First-principles data

When YNbO4 (C2/c) is measured, the volume is 12.22 Å³/atom (diffraction). r2SCAN meta-GGA predicts that tetragonal YNbO4 [I41/a] has a V/N of 12.4 Å³ per atom.
HSE06 hybrid DFT gives MnPr2BaS5 [I4/mcm] (remark: 4f levels left out) a theoretical direct band gap of 2.11 eV.
r2SCAN meta-GGA predicts that Ir6BaP2 [P4/mmm] has a density of 14.43 g cm⁻³, a cohesive energy per atom of 6.21 eV atom⁻¹ and a density of states at the Fermi level of 0.77 per eV per atom.
HSE06 hybrid DFT predicts that TiMnI2Cl2 [P-3m1] has a formation energy from the elements of -1.33 eV atom⁻¹.
r2SCAN meta-GGA gives Mo3V2TiB4 [Amm2] a density of 7.41 g cm⁻³, an energy relative to competing phases of 2 meV per atom, a cohesive energy per atom of 6.28 eV atom⁻¹ and a density of states at the Fermi level of 0.29 per eV per atom.
r2SCAN+rVV10 gives SnCrF8 [Cmmm] a V/N of 11.9 Å³ per atom.
r2SCAN+rVV10 gives Zr3N3SCl [R-3m] a barrier height for layer gliding of 1.09 meV/Å² and an interlayer sliding barrier (at the harder gap if there are two) of 1.09 meV/Å².
DFT (PBE) gives BeMoB2 [C2/m] a V/N of 8.7 Å³ per atom.
r2SCAN+U gives Ni3Na2KO6 [C2/m] a density of 4.73 g cm⁻³ and an energy relative to competing phases of 17 meV per atom.
DFT (PBE) gives AlNiSc [Pnma] a formation energy from the elements of -0.65 eV atom⁻¹.
DFT (PBEsol) predicts that Cu2BaO2 [C222] has a theoretical direct band gap of 1.11 eV.
HSE06 hybrid DFT predicts that Li2GeSe2S [Cmc21] has a theoretical band gap of 2.79 eV.
DFT-LDA gives AlPtAc [P2_13] (compare: elements) a LDA-calculated energy gap of 0.00 eV.
r2SCAN+U gives Mn2CsF6 [Imma] a total magnetic moment per atom of 1.00 μB/atom.
r2SCAN+U+rVV10 gives K2Mn2S3O12 [P2_13] a total magnetic moment per atom of 0.00 μB/atom.
DFT (PBE) predicts that Zr2ZnNaF11 [C2/m] has a density of 3.59 g cm⁻³, an energy relative to competing phases of -11 meV per atom and a cohesive energy per atom of 5.17 eV atom⁻¹.
r2SCAN meta-GGA gives PtCeGe [I4_1md] a V/N of 22.3 Å³ per atom.
DFT (PBE) gives AlZnSc [R-3m] a formation energy from the elements of -0.43 eV atom⁻¹.
r2SCAN meta-GGA predicts that CsKHg2F6 [Fm-3m] has a theoretical band gap of 1.16 eV.
r2SCAN+rVV10 predicts that TlRbTe2 [I-4] has a formation energy from the elements of -0.64 eV atom⁻¹.
r2SCAN meta-GGA gives Rh4Fe8Ce [I4/mmm] a V/N of 14.7 Å³ per atom.
DFT (PBEsol) gives La3Y4Th4 [I4/mmm] a density of 8.16 g cm⁻³ and a density of states at the Fermi level of 1.62 per eV per atom.
a test of r2SCAN+U's magnetic order (no splitting calculated) predicts that Mo2Y2O7 [I4_1/a] has a mean AM spin splitting at the HSE06 level of 0.000 eV.
r2SCAN meta-GGA predicts that CoFe3Y2 [R-3m] has a largest local moment of 2.68 Bohr magnetons, a J_s of 0.81 T, a Fermi-level spin polarization magnitude of 16 % and an E(lowest non-FM order) − E(FM) of 99 meV per magnetic atom.
r2SCAN+rVV10 predicts that RbRh4As4 [I4/m] has a V/N of 20.9 Å³ per atom.
r2SCAN meta-GGA predicts that TcLi3O5 [P-1] has a formation energy from the elements of -1.89 eV atom⁻¹.
DFT (PBE) gives AlMg2Y [Cmcm] a V/N of 23.4 Å³ per atom.
r2SCAN meta-GGA gives PbNa2O3 [Immm] a density of 6.60 g cm⁻³, an energy relative to competing phases of 56 meV per atom and a cohesive energy per atom of 3.69 eV atom⁻¹.
r2SCAN+U+rVV10 gives PdCoRb2Cl6 [P4/mmm] a formation energy from the elements of -1.44 eV atom⁻¹.
DFT (PBE) predicts that NdSeCl [P-62m] (remark: 4f moments left out) has a total magnetic moment per atom of 0.00 μB/atom.
r2SCAN+rVV10 gives Rb2TeSe4 [C2/m] a static dielectric constant ε_0 of 14.3.
r2SCAN+rVV10 gives Na2Sb2(C2O4)F6 [C2/c] a density of 3.81 g cm⁻³, an energy relative to competing phases of 25 meV per atom and a cohesive energy per atom of 4.63 eV atom⁻¹.